Al₂RhRu(110) surface (space group P4/mmm), 8.4 Å film; DFT-LDA; electronic DOS in a window of about ±0.2 eV centered on the Fermi energy: 0.652 states/eV per atom
ordered MoSe₀.₅S₀.₅Te, sheet; GLLB-SC; harmonic average of the effective mass of holes over crystal directions: 2.124 m_0
zinc silicon nitride (space group P3m1), Bi atom occupying a Si lattice site, under +1.2% of biaxial strain in the (0001) plane (on the ordered crystal's own axes), 1 in 9; PBE+D3(BJ); calculated largest spacing between adjacent energy levels near the Fermi level: 1.123 eV; calculated E_LUMO − E_HOMO: 0.000 eV
ordered Hf₀.₅Zr₀.₅GeO₄ (space group I4̄m2); DFT (PBEsol); density: 6.394 g cm⁻³; avg. NN distance r_NN: 1.824 Å; length of lattice vector a: 6.703 Å; unit-cell parameter c: 6.277 Å; average bond length from Ge to its 4 closest atoms: 1.764 Å
C54 TiSi2 (space group Fddd); r2SCAN meta-GGA; V/N: 14.0 Å³/atom; vs lab value: volume = 14.14 Å³/atom (diffraction)
TaW2Si6 (space group C2/m); DFT (PBEsol); electronic DOS in a window of about ±0.4 eV centered on the Fermi energy: 0.224 states/eV per atom
Zn2SSe (space group P3m1); HSE06@PBE; calculated band gap: 2.63 eV
Ge3N4 (space group P31c), neutral N vacancy (site 1 of 4), 28-atom cell; DFT-LDA; average nearest-neighbor outward relaxation at the defect site: -0.098 Å; largest host-atom relaxation distance: 0.225 Å
Ni₄O₈SiTi (space group F4̄3m); rigid-ion Morse (force field); V/N: 10.1 Å³/atom
δ-titanium dihydride(110) surface, 7.8 Å film; DFT (PBE); work function: 3.17 eV
O₈ScTaTi₂ (space group I4̄); SevenNet-l3i5+D3(BJ) (machine-learned potential); heat of formation: -3.08 eV per atom
ε-gallium(II) telluride; PET-OMat-S+D3(BJ) (machine-learned potential); heat of formation: -0.31 eV per atom; vs lab value: GaTe (C2/m): formation enthalpy = -78 kJ/mol (298 K, calorimetry)
Pt₃S₈Sn (space group P3̄m1); PBE+D3(BJ); length of lattice vector a: 7.211 Å; unit-cell parameter c: 4.954 Å; density: 7.148 g cm⁻³; avg. NN distance r_NN: 2.415 Å; mean interlayer spacing ⟨d⟩: 4.954 Å
M-carbon (C) (space group C2/m); r2SCAN meta-GGA; V/N: 5.9 Å³/atom; vs lab value: C (Fd-3m): volume = 5.67 Å³/atom (diffraction)
Cu2Ag2In3Sn (space group Pmm2); PET-OMat-S (machine-learned potential); G_Hill: 16.57 GPa; Hill-averaged Young's modulus: 45.43 GPa; highest phonon frequency at q = 0 for the cell used in the calculation: 159.2 1/cm; alloy formation enthalpy from the Pmm2 parent compounds Cu₄In₃Sn and Ag₄In₃Sn: 36.88 meV per atom; VRH Poisson's ratio: 0.371; longitudinal wave velocity of the polycrystalline aggregate: 3.125 km/s
SnGe5N8 (space group Pm); DFT (PBE) (remark: doubtful: it includes the strain energy of another functional's geometry); heat of formation: 0.08 eV per atom